r²SCAN run on L12 Ni3Sn (space group Pm-3m) finished: calculated bandgap = 0.0 eV; vs measured: Ni3Sn (P63/mmc): band gap 0 eV (a metal, no gap)
RPBE run on titanium molybdenum nitride (TiMoN) (space group #160), lattice fixed to that of TiMoC finished: calculated bandgap = 0.0 eV
r2SCAN+rVV10 run on LiBGeO4 (space group #82), +1.6% (001) biaxial strain, out-of-plane dimension fixed finished: calculated bandgap = 5.2 eV
HSE06@PBE run on LiBSnO4 (space group #82) finished: calculated bandgap = 4.6 eV
r²SCAN run on intermetallic MoRuRhAl (space group #99) finished: calculated bandgap = 0.0 eV
HSE06@PBE run on rubidium chloride (RbCl) (space group #166) finished: calculated bandgap = 6.4 eV; vs measured: RbCl (Fm-3m): band gap 8.3 eV
HSE06@PBE run on K4Br3F (space group Pm-3m) finished: calculated bandgap = 5.9 eV
GGA-PBE run on marcasite-type RuAs2 (space group #58), -2.25% isotropic strain within the (100) plane finished: calculated bandgap = 0.3 eV; vs measured: unstrained RuAs2 (Pnnm): band gap 0.8 eV
AM05 run on intermetallic RhAgCu2 (space group #123) finished: calculated bandgap = 0.0 eV
GFN1-xTB (tight binding) run on B2NP (space group #156), under uniaxial strain of +2.4% in the [1-100] direction, other dimensions fixed finished: calculated bandgap = 0.8 eV
GW (G0W0 from PBE) run on cadmium telluride (CdTe), uniaxial strain ∥ [111]: -1% finished: calculated bandgap = 1.4 eV; vs measured: unstrained CdTe (cubic, F-43m): band gap 1.44 eV (direct)
mBJ run on ZnSiN2 (space group #156), -2% isotropic strain within the (0001) plane finished: calculated bandgap = 1.5 eV
HSE06@PBE run on calcium cadmium phosphide (CaCd2P2) (space group #164) finished: calculated bandgap = 1.7 eV; vs measured: band gap 1.58 eV (powder, photoluminescence)
HSE run on zinc-blende CdS (space group #216), pressure: 8 GPa finished: calculated bandgap = 2.1 eV; vs measured: CdS (zincblende, F-43m) at ambient pressure: band gap 2.4 eV (300 K, direct)
GGA-PBE run on α-Zr2N2S, +3% (0001) biaxial strain, out-of-plane dimension fixed finished: calculated bandgap = 0.6 eV; vs measured: Zr2N2S (P63/mmc): optical gap 2.9 eV (film, nanostructure, 99 nm, ellipsometry)
GW (G0W0 from PBEsol) run on SrGaSiH (space group P3m1) finished: calculated bandgap = 0.7 eV
SCAN run on half-Heusler HfNiSn (space group #216) finished: calculated bandgap = 0.5 eV; vs measured: band gap 0.22 eV (half-Heusler, approximate, undoped)
DFT-LDA run on NbO (space group Pm-3m), at 3 GPa finished: calculated bandgap = 0.0 eV; vs measured: NbO (NaCl type, Pm-3m) at ambient pressure: band gap 0 eV (a metal, no gap)
HSE06@PBE run on AlBAs2 (space group #115), pressure: 4 GPa finished: calculated bandgap = 1.2 eV
GGA-PBE run on Mo (space group Im-3m), at 5 GPa finished: calculated bandgap = 0.0 eV; vs measured: Mo (Im-3m) at ambient pressure: band gap 0 eV (a metal, no gap)
GW (G0W0 from PBE) run on B3 AlP, uniaxial strain ∥ [001]: +2.4% finished: calculated bandgap = 2.3 eV; vs measured: unstrained AlP (F-43m): band gap 2.45 eV (300 K)
HSE06@PBE run on SrAgTeF (space group #129) finished: calculated bandgap = 2.3 eV
PBE+SOC run on B1 MgS finished: calculated bandgap = 2.8 eV
GW (G0W0 from PBEsol) run on gallium phosphide (GaP), +1% (001) biaxial strain, out-of-plane dimension fixed finished: calculated bandgap = 2.0 eV; vs measured: GaP (F-43m): band gap 2.25 eV (p-type)
PBE0@PBE run on cubic double perovskite Ba2ZnWO6 finished: calculated bandgap = 5.5 eV
GGA-PBEsol run on rock-salt SrSe (space group #225), pressure: 4 GPa finished: calculated bandgap = 1.8 eV; vs measured: SrSe (NaCl type, Fm-3m) at ambient pressure: optical gap 3.73 eV (300 K, absorption edge)
GGA-PBE run on TaMo2 (space group I4/mmm), on the lattice of TaNi2 finished: calculated bandgap = 0.0 eV
GLLB-SC run on rubidium iodide (RbI) (space group #225), lattice fixed to that of KI finished: calculated bandgap = 7.5 eV; vs measured: unstrained RbI (rocksalt, Fm-3m): band gap 6.1 eV
GGA-PBEsol run on body-centered tetragonal In, uniaxial strain ∥ [100]: +2% finished: calculated bandgap = 0.0 eV; vs measured: unstrained In (I4/mmm): band gap 0 eV (a metal, no gap)
GW (G0W0 from PBE) run on CuAu-ordered InGaP2 (space group P-4m2) finished: calculated bandgap = 1.6 eV; vs measured: InGaP2 (phase not stated): band gap 1.86 eV (lattice-matched to GaAs; varies with ordering)
HSE06@PBE run on CsO3Br (space group R3m) finished: calculated bandgap = 5.5 eV
GW (G0W0 from PBE) run on aluminum antimonide (AlSb), pressure: 8 GPa finished: calculated bandgap = 1.5 eV; vs measured: AlSb (F-43m) at ambient pressure: band gap 1.6 eV